{"compound": "MgScAlO4(11-20) slab", "space_group": "R3m", "system": "film thickness 6.5 Å", "method": "revPBE", "calculated smallest direct gap [eV]": 3.910}
{"compound": "Sb4S3Te3", "space_group": "Cm", "system": "sheet, 2 layers", "method": "HSE06@PBE", "calculated smallest direct gap [eV]": 0.593}
{"compound": "wurtzite MgSe", "space_group": "P63mc", "system": "(10-10) surface, 18.3 Å film", "method": "RPBE+D3", "calculated smallest direct gap [eV]": 2.686, "experiment": "bulk MgSe (zincblende, F-43m): band gap = 4.0 eV"}
{"compound": "MnReS4", "space_group": "P-1", "system": "atomically thin sheet, 2 layers thick", "method": "DFT (PBE)", "remark": "doubtful", "calculated smallest direct gap [eV]": 0.895}
{"compound": "corundum-type indium oxide(0001) slab", "system": "film thickness 7.2 Å", "method": "HSE06@PBE", "calculated smallest direct gap [eV]": 3.006, "experiment": "bulk In2O3 (Ia-3): optical gap = 3.7 eV"}
{"compound": "strontium sulfide (SrS)", "system": "film with its surfaces parallel to the (001) planes, with a thickness of about 9 Å", "method": "HSE06 hybrid DFT", "calculated smallest direct gap [eV]": 3.428}
{"compound": "wurtzite cadmium telluride(11-20) slab", "space_group": "P63mc", "system": "film thickness 4.7 Å", "method": "PBE+D3(BJ)", "calculated smallest direct gap [eV]": 2.199, "experiment": "CdTe (P63mc): band gap = 1.47 eV (film, UV-Vis absorption)"}
{"compound": "cassiterite (tin dioxide)", "method": "DFT-LDA", "calculated smallest direct gap [eV]": 0.910, "experiment": "band gap = 3.6 eV (n-type)"}
{"compound": "zirconium nitride chloride (ZrNCl)", "space_group": "R-3m", "system": "atomically thin sheet, 1 ML", "method": "HSE06 hybrid DFT", "calculated smallest direct gap [eV]": 3.269, "experiment": "bulk ZrNCl (R-3m): smallest direct gap = 3.4 eV (at an unstated temperature, by optical absorption)"}
{"compound": "indium monosulfide (InS)", "space_group": "P63/mmc", "system": "atomically thin sheet, 4 layers thick", "method": "GLLB-SC", "calculated smallest direct gap [eV]": 2.036, "experiment": "bulk InS (Pnnm): smallest direct gap = 2.44 eV (single crystal, 300 K, optical measurements)"}
{"compound": "ordered Sc0.4In0.2Al0.4N(100) slab", "space_group": "C2/m", "system": "film thickness 17.6 Å", "method": "DFT-LDA", "calculated smallest direct gap [eV]": 0.635}
{"compound": "Hf2PS2Cl", "space_group": "Pm", "system": "atomically thin sheet, 1 ML", "method": "rev-vdW-DF2", "calculated smallest direct gap [eV]": 0.393}